Computed values

crystal, symmetry, system, functional, atomic volume [Å3/atom], lab value
indium scandium selenide (InScSe₂), I4/mcm, -, PET-OMAD-S (machine-learned potential), 25.8, -
ordered Ba₀.₅Sr₀.₅ZrO₃, Amm2, (100) plane strained biaxially by -1.5%, DFT (PBEsol), 14.1, -
hcp ruthenium, -, -, DFT (PBEsol), 13.3, volume 13.57 Å³/atom (diffraction)
silver lithium sulfide (Ag₃LiS₂), Ibam, "ε_[100] = +0.75%, uniaxial", vdW-DF, 23.7, -
potassium cobalt platinum fluoride (K₂CoPtF₆), P4/mmm, -, WC, 14.8, -
titanium niobium germanide (TiNbGe₂), Cmmm, under 10 GPa pressure, MACE-MPA-0 (machine-learned potential), 15.6, -
Fe4RhCo3, P4/mmm, at 3 GPa, MACE-MPA-0 (machine-learned potential), 12.0, -
intermetallic NaPtInPb, F4̄3m, -, DFT (PBE), 21.9, -
Si₂GeO₆, C222, "ε_[100] = -1%, uniaxial", rigid-ion Morse (force field), 14.8, -
vanadium dioxyfluoride, P4/mmm, -, rSCAN, 12.4, -
ordered Ta₀.₅Nb₀.₅N, P6̄, -, DFT (PBEsol), 11.2, -
ordered W₀.₅Mo₀.₅STe, Cm, (100) plane strained biaxially by -0.75%, DFT-LDA, 20.8, -